With PET-OMat-S (machine-learned potential), we obtain for ordered AlAs0.2Sb0.8 in R3m, #160 a cell volume per atom of 29 A^3/atom.

With r²SCAN+D3(BJ)-ATM, we obtain for Sr2CaRuO6 in I4/m, #87 a cell volume per atom of 13 A^3/atom.

Calculations on chalcopyrite MgSiAs2 (-1% equibiaxial strain in (110)) with LDA yield a cell volume per atom of 23 A^3/atom.

Calculations on LiCuInAlTe4 in I-4, #82 with PET-MAD-S 1.6+D3(BJ) (machine-learned potential) yield a cell volume per atom of 29 A^3/atom.

Calculations on ordered In0.75Ga0.25N in P-4m2, #115 with LDA yield a cell volume per atom of 14 A^3/atom.

With MS-PBEl, we obtain for LiZnPO4 in I-4 a cell volume per atom of 12 A^3/atom. As measured, LiZnPO4 (Cc) has a volume of 12.02 Å³/atom (diffraction).

With GFN1-xTB (tight binding), we obtain for Ga4BiAs3 in P-43m, #215 a cell volume per atom of 27 A^3/atom.

With PBEsol, we obtain for Be2Cd3STe4 in R3m a cell volume per atom of 27 A^3/atom.

With HSE06, we obtain for CsBH4 in F-43m, #216 a cell volume per atom of 17 A^3/atom.

Calculations on BaIr2Co in R3m with MACE-MPA-0 (machine-learned potential) yield a cell volume per atom of 23 A^3/atom.

Calculations on C in Fd-3m, #227 with PET-OMAD-S (machine-learned potential) yield a cell volume per atom of 6 A^3/atom. As measured, C (Fd-3m) has a volume of 5.67 Å³/atom (293 K, diffraction).

With PBEsol, we obtain for Cs2RbAsF6 in Fm-3m a cell volume per atom of 21 A^3/atom.

With AM05, we obtain for V2Rh3 in Immm (at 16 GPa) a cell volume per atom of 13 A^3/atom.

With r2SCAN, we obtain for ordered Hg0.75Zn0.25Te in Amm2, #38 (under 1 GPa) a cell volume per atom of 33 A^3/atom.

With r2SCAN, we obtain for HfCo2In in Fm-3m a cell volume per atom of 15 A^3/atom.

Calculations on CrCl3 in R-3c with r²SCANh yield a cell volume per atom of 21 A^3/atom. As measured, CrCl3 (P3212) has a volume of 22.60 Å³/atom (diffraction).